[r2SCAN meta-GGA] LiLa2ReO6 in P2_1/c, no. 14: unit cell dimension a = 5.605 Å, b = 5.715 Å, lattice constant c = 9.550 Å, mass density = 7.527 g/cc, avg. NN distance rNN = 2.064 Å, ∠(a, c) of the conventional cell = 125.1 °; vs expt.: a = 5.583, b = 5.676 Å (295 K, powder diffraction, on the paper's own axes)
[r2SCAN meta-GGA] PdPtGe in P3m1: unit cell dimension a = 4.052 Å, lattice constant c = 6.817 Å, mass density = 12.82 g/cc, avg. NN distance rNN = 2.498 Å, shortest interatomic distance = 2.483 Å
[r2SCAN+rVV10] Hf3Te2 in I4/mmm, no. 139, substitutional cobalt impurity at the hafnium site (10-fold site), sublattice concentration 1/15: unit cell dimension a = 3.672 Å, lattice constant c = 18.14 Å, mean dopant-site bond length (CN = 10) = 2.992 Å, relative variation of the volume per atom = -1.143 %
[DFT (PBEsol)] Ti4SnTe8 in F-43m, no. 216: unit cell dimension a = 11.24 Å, mass density = 6.224 g/cc, avg. NN distance rNN = 2.726 Å, shortest interatomic distance = 2.695 Å
[DFT (PBEsol)] LaNi2GeSb in P4/nmm, no. 129: unit cell dimension a = 4.279 Å, lattice constant c = 9.860 Å, mass density = 8.289 g/cc, avg. NN distance rNN = 2.602 Å, average distance between La and its 17 nearest neighbours = 3.282 Å
[r2SCAN+D3(BJ)] tantalum(IV) sulfide in R-3m, no. 166: unit cell dimension a = 3.362 Å, lattice constant c = 18.15 Å
[DFT (PBEsol)] MnPd5Ga in P4/mmm, no. 123: unit cell dimension a = 3.918 Å, lattice constant c = 6.873 Å
[r2SCAN meta-GGA] Sc5IrZn4 in P4/mmm, Lu substituting for Sc (site 1 of 3), 1 in 20: unit cell dimension a = 3.304 Å, lattice constant c = 16.64 Å, mean dopant-site bond length (CN = 8) = 2.948 Å, relative variation of the volume per atom = 0.591 %
[r2SCAN meta-GGA] In5Al3P7Sb in Pm, no. 6, substitutional nitrogen impurity at the phosphorus site (site 7 of 7), sublattice concentration 1/14: unit cell dimension a = 7.077 Å, b = 4.080 Å, lattice constant c = 13.46 Å, mean dopant-site bond length (CN = 4) = 2.218 Å, relative variation of the volume per atom = -3.027 %
[r2SCAN meta-GGA] Ta3Mo3Al2C4 in P-3m1, no. 164: unit cell dimension a = 3.070 Å, lattice constant c = 18.82 Å
[r2SCAN meta-GGA] Heusler MnCo2Si in Fm-3m, Hf substituting for Co, 1 in 16: unit cell dimension a = 5.662 Å, mean dopant-site bond length (CN = 8) = 2.596 Å, relative variation of the volume per atom = 4.244 %
[r2SCAN meta-GGA] Hf2TaNb3N6 in P3m1, no. 156, substitutional lead impurity at the hafnium site (site 1 of 2), sublattice concentration 1/8: unit cell dimension a = 3.029 Å, lattice constant c = 16.78 Å, mean dopant-site bond length (CN = 6) = 2.416 Å, relative variation of the volume per atom = 1.530 %